First-principles data

Q: What does HSE06 give for Bi substituting for Si in Sr2ZnSi2O7 (P-421m) (1 in 8)?
A: The theoretical widest gap near the Fermi level is 2.513 eV, the theoretical gap between filled and empty levels is 2.088 eV, the net spin moment of the cell is 1 μB and the largest spin moment on one atom is 0.389 μB.

Task: estimate the LDA result for Mg$_{2}$Cd$_{4}$SSe$_{5}$ (Pm, #6).
Answer: theoretical widest gap near the Fermi level 1.011 eV and theoretical gap between filled and empty levels 1.011 eV

Q: What does DD-RSH-CAM give for a neutral native S interstitial in ordered Cd$_{0.5}$Zn$_{0.5}$S (F-43m, #216) (32 atoms per supercell)?
A: The theoretical widest gap near the Fermi level is 2.521 eV and the theoretical gap between filled and empty levels is 2.521 eV.

Task: estimate the HSE06 result for a Ca dopant on a W site in Ba$_{2}$WO$_{5}$ (Pnma, #62) (sublattice concentration 1/4).
Answer: theoretical widest gap near the Fermi level 2.034 eV, theoretical gap between filled and empty levels 1.476 eV, net spin moment of the cell 2 μB and largest spin moment on one atom 0.831 μB
Experimentally, undoped Ba2WO5 (Pnma) has a band gap of 3.9 eV (powder, UV-vis diffuse reflectance).

Q: What does HSE06 give for a neutral S vacancy in NaFeS2O8 (C2/m) (36-atom cell) (remark: not the ground state)?
A: The theoretical widest gap near the Fermi level is 2.686 eV, the theoretical gap between filled and empty levels is 2.686 eV, the net spin moment of the cell is 15 μB and the largest spin moment on one atom is 4.193 μB.

Q: What does HSE12s give for Be substituting for Cd in chalcopyrite CdGeAs2 (I-42d) (1 in 8)?
A: The theoretical widest gap near the Fermi level is 0.734 eV and the theoretical gap between filled and empty levels is 0.734 eV.
When undoped CdGeAs2 (I-42d) is measured, the band gap is 0.53 eV.

Q: What does HSE06 give for a Ga dopant on a Si site in CdSiPAs (I2$_{1}$2$_{1}$2$_{1}$, #24) (sublattice concentration 1/10)?
A: The theoretical widest gap near the Fermi level is 1.786 eV and the theoretical gap between filled and empty levels is 0.000 eV.

Task: estimate the r²SCAN result for a neutral S interstitial in MgS (Pmmn) (72-atom cell).
Answer: theoretical widest gap near the Fermi level 3.166 eV and theoretical gap between filled and empty levels 3.166 eV

Task: estimate the HSE06+D3(BJ) result for the neutral S vacancy (site 1 of 3) in Zr$_{2}$TiS$_{6}$ (P-3m1, #164) (36 atoms per supercell) (remark: doubtful).
Answer: theoretical widest gap near the Fermi level 0.670 eV

Q: What does LDA give for alpha-PbO2-type GeO$_{2}$?
A: The theoretical widest gap near the Fermi level is 1.975 eV and the theoretical gap between filled and empty levels is 1.975 eV.
In the lab, GeO2 (rutile, P42/mnm) shows a band gap of 4.68 eV.

Task: estimate the TPSSh result for InN.
Answer: theoretical widest gap near the Fermi level 0.291 eV and theoretical gap between filled and empty levels 0.291 eV
Measurements on it find a band gap of 0.67 eV (direct).

Task: estimate the HSE06 result for ordered CdS$_{0.375}$Se$_{0.625}$ (P3m1, #156).
Answer: theoretical widest gap near the Fermi level 1.664 eV and theoretical gap between filled and empty levels 1.664 eV

Q: What does HISS give for ordered Mg$_{0.375}$Cd$_{0.25}$Zn$_{0.375}$O (Pm, #6)?
A: The theoretical widest gap near the Fermi level is 3.041 eV and the theoretical gap between filled and empty levels is 3.041 eV.

Task: estimate the HSE06 result for the neutral Ga vacancy (next to 1 In, 1 Se and 2 Te) in a sheet of ordered In$_{0.5}$Ga$_{0.5}$Se$_{0.75}$Te$_{0.25}$ (32 atoms per supercell).
Answer: theoretical widest gap near the Fermi level 1.713 eV and theoretical gap between filled and empty levels 0.000 eV

Task: estimate the r²SCAN result for GdCuO$_{2}$ (P6$_{3}$/mmc, #194).
Answer: theoretical widest gap near the Fermi level 2.747 eV and theoretical gap between filled and empty levels 2.747 eV

Task: estimate the HSE06 result for a Be dopant on a Ga site in hexagonal InGaO$_{3}$ (sublattice concentration 1/6) (remark: doubtful).
Answer: theoretical widest gap near the Fermi level 2.147 eV and net spin moment of the cell 1 μB
When undoped InGaO3 (β-Ga2O3 type, C2/m) is measured, the band gap is 3.3 eV (approximate).

Task: estimate the HSE06 result for Ge substituting for Bi in Bi2O3 (Pbcn) (6.25% Ge).
Answer: theoretical widest gap near the Fermi level 2.748 eV and theoretical gap between filled and empty levels 0.000 eV
In experiments on undoped Bi2O3 (phase not stated), the band gap is 2.8 eV (300 K, direct).

Q: What does SCAN0 give for BaCu$_{2}$Sb$_{2}$Se$_{6}$ (P-1, #2)?
A: The theoretical widest gap near the Fermi level is 1.978 eV and the theoretical gap between filled and empty levels is 1.978 eV.

Task: estimate the r2SCAN+D3(BJ)-ATM result for a S dopant on a Te site (site 1 of 6) in Sc$_{2}$Te$_{3}$ (P-1, #2) (sublattice concentration 1/24).
Answer: theoretical widest gap near the Fermi level 0.360 eV and theoretical gap between filled and empty levels 0.360 eV

Q: What does HSE06 give for a neutral interstitial H atom (H_{i}) in BaTiN2 (P4/nmm, #129) (32-atom cell)?
A: The theoretical widest gap near the Fermi level is 1.434 eV and the theoretical gap between filled and empty levels is 0.000 eV.

Q: What does HSEsol give for cubic HgF$_{2}$?
A: The theoretical widest gap near the Fermi level is 2.713 eV and the theoretical gap between filled and empty levels is 2.713 eV.

Task: estimate the r2SCAN+D3(BJ) result for an As dopant on a P site (site 4 of 7) in Al$_{6}$BP$_{7}$ (R3m, #160) (sublattice concentration 1/21).
Answer: theoretical widest gap near the Fermi level 1.314 eV and theoretical gap between filled and empty levels 1.314 eV

Task: estimate the HSE06 result for a Cl dopant on a Br site (4-fold site) in TlSnBr$_{3}$ (Cmcm, #63) (sublattice concentration 1/18).
Answer: theoretical widest gap near the Fermi level 2.492 eV and theoretical gap between filled and empty levels 2.492 eV

Task: estimate the HSE06 result for Mg$_{2}$ZnBN$_{3}$ (P6$_{3}$/mmc, #194).
Answer: theoretical widest gap near the Fermi level 2.092 eV and theoretical gap between filled and empty levels 2.092 eV

Task: estimate the HSE06 result for a neutral native Cd interstitial in ordered CdSe$_{0.2}$Te$_{0.8}$ (I-4m2, #119) (30 atoms per supercell) (remark: doubtful).
Answer: theoretical widest gap near the Fermi level 0.352 eV
Experimentally, undoped CdSe0.2Te0.8 (alloy, F-43m) has a band gap of 1.43 eV (photoluminescence).

Task: estimate the r2SCAN+rVV10 result for a neutral Sb vacancy (site 1 of 2) in VSb2Se4 (C2/m) (28-atom cell).
Answer: theoretical widest gap near the Fermi level 0.279 eV and theoretical gap between filled and empty levels 0.000 eV

Task: estimate the r²SCAN result for SnPtO$_{4}$ (P2/m, #10).
Answer: theoretical widest gap near the Fermi level 0.371 eV and theoretical gap between filled and empty levels 0.371 eV

Q: What does r2SCAN+D3(BJ)-ATM give for YSc$_{5}$N$_{6}$ (P4/mmm, #123)?
A: The theoretical widest gap near the Fermi level is 0.285 eV and the theoretical gap between filled and empty levels is 0.285 eV.

Task: estimate the HSE06 result for a S dopant on a P site in CsRbAuP (P2$_{1}$/m, #11) (sublattice concentration 1/8).
Answer: theoretical widest gap near the Fermi level 1.288 eV and theoretical gap between filled and empty levels 0.000 eV

Q: What does HSE06 give for a Pd dopant on a P site (site 1 of 4) in monoclinic ZnP$_{2}$ (sublattice concentration 1/32)?
A: The theoretical widest gap near the Fermi level is 0.800 eV, the theoretical gap between filled and empty levels is 0.800 eV, the net spin moment of the cell is 1 μB and the largest spin moment on one atom is 0.210 μB.
Experiment gives undoped ZnP2 (beta, monoclinic, P21/c) a band gap of 1.6 eV (exciton optical spectroscopy).

Q: What does HSE06@PBE give for a neutral native Cd interstitial in CdMg$_{4}$ZnO$_{6}$ (Cm, #8) (36 atoms per supercell)?
A: The theoretical widest gap near the Fermi level is 1.788 eV and the theoretical gap between filled and empty levels is 1.768 eV.

Q: What does r²SCAN give for the neutral vanadium vacancy in VNbO$_{4}$ (C2/c, #15) (24 atoms per supercell) (remark: doubtful)?
A: The theoretical widest gap near the Fermi level is 1.266 eV.